DFT results

| Crystal | Symmetry | System | experimental value | Method | Remark | Calculated largest E<sub>g</sub> near the Fermi energy [eV] | net μ<sub>spin</sub> per cell [μB] |
|---|---|---|---|---|---|---|---|
| WMoSe4 | P-6m2 | Ga substituting for W, 1 in 4 | Mo0.5W0.5Se2 (monolayer, P63/mmc): optical gap = 1.57 eV (monolayer, 300 K, photoluminescence) | HISS | doubtful | 0.286 | 3 |